First-principles data

tetragonal K₂TaNbO₆ (P4/mmm); r²SCAN+D3(BJ)-ATM (remark: doubtful); electron effective mass m* 0.43 mₑ
rhombohedral Sn₃S₂Se₄ (R3), at 1.5 GPa; PBE+D3(BJ); volume change -4.232 %
alpha-cristobalite germanium dioxide (P4₁2₁2); PBE0; calculated min. direct gap 6.106 eV [lab value: GeO2 (rutile, P42/mnm): band gap 4.68 eV]
CoCuAl2 (Cmme), +3% biaxial strain in the (001) plane; GGA-PBEsol; mean atomic volume 12.8 A^3/atom
tetragonal SnGeO₂ (P4/nmm), +3% biaxial strain in the (001) plane; LDA; lowest Γ-point phonon frequency excluding acoustic modes (imaginary reported as negative) -105.1 cm⁻¹
hexagonal diamond (carbon); LDA; bulk modulus 467 GPa [lab value: C (diamond, Fd-3m): bulk modulus 440 GPa]
rhombohedral Sc₂InGaSe₆ (R3); GGA-PBE; mean atomic volume 24.6 A^3/atom
VPd3 (I4/mmm); GGA-PBE; mass density 10.44 g cm⁻³; ⟨dNN⟩ 2.726 Å; cell parameter a 3.880 Å; unit cell dimension c 15.65 Å; mean bond length between the V site and its 12 nearest neighbours 2.752 Å
La2CoVO6 (P21/c); PBE+U; net spin moment 0.40 μB/atom
tetragonal Pb₃CdS₂Te₂ (P4/mmm); WC (remark: doubtful); density of electronic states g(E) within roughly 0.2 eV on either side of the Fermi level 0.115 states/eV per atom
SnGe2SiO8 (C2/m), +0.5% uniaxial strain along [001]; HSE06@PBE; calculated bandgap energy 3.71 eV
gamma-copper(I) iodide, -2.25% biaxial strain in the (111) plane; GGA-PBEsol; calculated min. direct gap 1.217 eV [lab value: unstrained CuI (F-43m): band gap 3.12 eV]